DFT results

r²SCAN gives trigonal NbLi2F6 (P-31m) a volume of 10.7 Å³ per atom. Measurements on it find a volume of 10.95 Å³/atom (diffraction).

HLE17 predicts that YNi2In (R-3m) has a density of states within about 0.2 eV of the Fermi level of 0.625 states/eV per atom and a mean Fermi velocity of 4.966 10⁵ m/s.